DFT results

LDA gives the (001) surface plane of Ag4Zn2Ga5 [C2/m] (12.6 Å film) a near-Fermi-level density of states (DOS, window half-width ≈ 0.2 eV) of 0.314 states/eV per atom.
mTASK predicts that the point defect Zn_Al in AlSCl [P2_1/m] (1 in 8) has a computed largest gap near EF of 4.949 eV and a computed ε(lowest unoccupied) − ε(highest occupied) of 0.497 eV.
MACE-MPA-0+D3(BJ) (machine-learned potential) gives the point defect O_i[0] in Na2AcBiSe4 [P2/m] (32-atom cell, from the pure elements) an energy of formation of -1.21 eV.
HSE06 predicts that the (100) surface plane of Ba2CrO3F [P4/nmm] (9.8 Å film) has a maximum spin magnetic moment on a single atom of 2.513 μB.
DD-r²SCANH+SOC predicts that CaBi2ZrO6 [R3] has a computed largest gap near EF of 4.689 eV and a computed ε(lowest unoccupied) − ε(highest occupied) of 4.689 eV.
HSE12 predicts that a sheet of PbI2 [P3m1] (1 layer) has an E_vac − E_VBM of 7.07 eV.
PBEsol gives the point defect Nb_V in V2W3N5 [P-6m2] (1 in 8) (remark: doubtful: the cell may not be fully relaxed) a substitution energy of 0.33 eV.
LDA gives the (0001) surface plane of Pd3Ni [P6_3/mmc] (8.8 Å film) (remark: doubtful: it includes the strain energy of another functional's geometry) a surface energy of 1.93 J/m^2.
HSE06 gives the (110) surface of Sc2PdAg [P4/mmm] (9.4 Å film) a computed band gap of 0.00 eV.
vdW-DF predicts that Zr substituting for Ca in Ca2AgCu3Sn4 [C222] (1 in 6) has a near-Fermi-level density of states (DOS, window half-width ≈ 0.4 eV) of 0.369 states/eV per atom.
HSE06 gives Si3GeSn2 [P3m1] a near-Fermi-level density of states (DOS, window half-width ≈ 0.4 eV) of 0.122 states/eV per atom.
PBEsol predicts that the (010) surface plane of Mg2Pt3Pd8 [P-1] (17.7 Å film) has a WF of 4.55 eV.
LDA predicts that the (311) surface of Po [Pm-3m] (7.0 Å film) (remark: doubtful: it includes the strain energy of another functional's geometry) has a surface energy of 0.51 J/m^2.
PBEsol predicts that the point defect Eu_Sr in SrCuAl2 [R-3m] (1 in 8) has a near-Fermi-level density of states (DOS, window half-width ≈ 0.4 eV) of 0.760 states/eV per atom, a spin polarisation of the electronic states near the Fermi level of 22.34 %, a cell spin magnetic moment of 7.927 μB and a maximum spin magnetic moment on a single atom of 6.869 μB.
r2SCAN gives the point defect Sb_Te in CsAcTe2 [R-3m] (25% Sb) a unit-cell parameter a of 4.857 Å, a c-axis lattice parameter of 27.55 Å and a change in cell volume per atom of 0.401 %.
HSE06 gives the point defect Bi_Hg (site 2 of 2) in CuHg2AlS4 [I-4] (1 in 10) a computed largest gap near EF of 1.581 eV and a computed ε(lowest unoccupied) − ε(highest occupied) of 0.000 eV.
BLYP predicts that the point defect Ge_Sc[0] in Sc2HfPd3Ge3 [Amm2] (36-atom cell) has a near-Fermi-level density of states (DOS, window half-width ≈ 0.4 eV) of 0.508 states/eV per atom.
r2SCAN predicts that the point defect Sb_Pb (5-fold site) in Cs3NaPb4 [P2_1/m] (1 in 16) has a unit-cell parameter a of 7.409 Å, a b lattice parameter of 11.03 Å, a c-axis lattice parameter of 9.528 Å, an average nearest-neighbor distance at the 5-coordinate dopant site of 3.328 Å and a change in cell volume per atom of -1.123 %.
r2SCAN predicts that the point defect Mg_In in Ta3In [Pm-3n] (1 in 8) has a substitution energy of 1.01 eV.
HSE06 predicts that In3Al2N4As [R3m] has a computed band gap of 0.00 eV.
r²SCAN+SOC gives the point defect Cd_Au in Ta4AuSiC2 [P-6m2] (1 in 4) a near-Fermi-level density of states (DOS, window half-width ≈ 0.4 eV) of 0.395 states/eV per atom.
HSE06 gives FeRuZn6 [Cmcm] (remark: not the ground state) a near-Fermi-level density of states (DOS, window half-width ≈ 0.4 eV) of 0.175 states/eV per atom, a spin polarisation of the electronic states near the Fermi level of -8.58 % and a maximum spin magnetic moment on a single atom of 2.600 μB.
PBEsol predicts that AgAlSe2 [Fdd2] has an atomic volume of 24.1 Å³ per atom. In the lab, AgAlSe2 (I-42d) shows a volume of 23.83 Å³/atom (diffraction).
PBEsol gives the (100) surface plane of Tl2TiO3 [Pnma] (18.9 Å film) an electron affinity (EA) of 3.12 eV.